First-principles data

1. 1T-RhTe2 in P-3m1: r²SCAN+rVV10 (remark: doubtful: it includes the strain energy of another functional's geometry) ΔH_f -0.44 eV atom⁻¹
2. cubic perovskite lead metastannate, optimization started from an orthorhombic Pmmm cell: r2SCAN (remark: doubtful: it includes the strain energy of another functional's geometry) ΔH_f -1.54 eV atom⁻¹
3. TiHfY2O7 in No. 8: AM05 (remark: doubtful: it includes the strain energy of another functional's geometry) ΔH_f -3.52 eV atom⁻¹
4. NbPb2LaO6 in No. 38: MACE-MPA-0+D3(BJ) (machine-learned potential) ΔH_f -2.35 eV atom⁻¹
5. Ni5Te8 in C2/m: PBE ΔH_f -0.22 eV atom⁻¹
6. ZrNiO3 in No. 148: PBE+U ΔH_f -2.75 eV atom⁻¹
7. CuPTe2 in No. 166: PBEsol ΔH_f 0.10 eV atom⁻¹
8. Ga8In2As5Sb5 in No. 8: PBEsol ΔH_f -0.17 eV atom⁻¹
9. TaAs2 in C2/m: r2SCAN ΔH_f -0.54 eV atom⁻¹
10. germanium dioxide (GeO2) in No. 119: RPBE (remark: doubtful: it includes the strain energy of another functional's geometry) ΔH_f -1.48 eV atom⁻¹ [lab value: GeO2 (hexagonal, P3121): formation enthalpy = -132.58 kcal/mol, or -1.9164 eV/atom (298 K, fluorine bomb calorimetry)]
11. Ni3PtGeSi3 in No. 6: PBEsol ΔH_f -0.56 eV atom⁻¹
12. TiSc2SrO6 in No. 44: r2SCAN (remark: doubtful: it includes the strain energy of another functional's geometry) ΔH_f -3.50 eV atom⁻¹
13. cubic SrTiO3 in Pm-3m, started as Pm-3m: PBE ΔH_f -3.14 eV atom⁻¹ [lab value: formation enthalpy = -400.9 kcal/mol, or -3.477 eV/atom (298 K)]
14. V3Ta2Si in No. 194: PBE ΔH_f -0.34 eV atom⁻¹
15. Na3As-type sodium antimonide: LDA ΔH_f -0.48 eV atom⁻¹ [lab value: formation enthalpy = -200 kJ/mol, or -0.53 eV/atom (298 K, thermochemical tables)]
16. Au3Al2GaTe6 in Cm: MS2 (remark: doubtful: it includes the strain energy of another functional's geometry) ΔH_f -0.19 eV atom⁻¹